First-principles data

According to PBEsol, CoIr$_{2}$NiSi$_{4}$ (space group Pm, no. 6) (-0.5% biaxial strain in the (001) plane) has a D(E) averaged from about 0.2 eV below to about 0.2 eV above E$_{F}$ of 0.299 states/eV per atom.
As measured, unstrained NiPS3 (monoclinic layered honeycomb, C2/m) has an ordered moment of 1.05 μB (for Ni, quoted from earlier experiment). At the LDA level, nickel thiophosphate (space group C2/m, no. 12) (+1.2% uniaxial strain along [010]) (remark: not the ground state) shows a D(E) averaged from about 0.2 eV below to about 0.2 eV above E$_{F}$ of 0.628 states/eV per atom and a maximum atom-resolved spin moment of 0.000 μ_B.
At the PBE level, TiCoNiSi$_{6}$ (space group P3m1, no. 156) (+2% uniaxial strain along [1-100]) (remark: doubtful: the average over energy may be far from the value at the Fermi level itself, and can even change the other way) shows a D(E) averaged from about 0.2 eV below to about 0.2 eV above E$_{F}$ of 0.257 states/eV per atom.
At the PBEsol level, Ru$_{5}$Ni$_{2}$Pt (space group Pm, no. 6) (at 6 GPa) shows a D(E) averaged from about 0.2 eV below to about 0.2 eV above E$_{F}$ of 1.281 states/eV per atom.
At the PBEsol level, PdCoNi (space group I4mm, no. 107) shows a D(E) averaged from about 0.2 eV below to about 0.2 eV above E$_{F}$ of 1.276 states/eV per atom, a mean Fermi velocity ⟨v$_{F}$⟩ of 1.866 10⁵ m/s, a spin polarization near the Fermi level of -79.40 % and a maximum atom-resolved spin moment of 1.908 μ_B.
At the rev-vdW-DF2 level, TaCrTe₄ (space group P-6m2) (remark: doubtful: the cells may be in different spin or electronic states, so their differences needn't come from the stated change) shows a D(E) averaged from about 0.2 eV below to about 0.2 eV above E$_{F}$ of 0.801 states/eV per atom.
At the PBEsol level, NiHg$_{4}$ (space group Im-3m, no. 229) shows a D(E) averaged from about 0.2 eV below to about 0.2 eV above E$_{F}$ of 0.252 states/eV per atom.
According to r2SCAN, Ga$_{3}$PBi$_{2}$ (space group Imm2, no. 44) has a D(E) averaged from about 0.2 eV below to about 0.2 eV above E$_{F}$ of 0.034 states/eV per atom.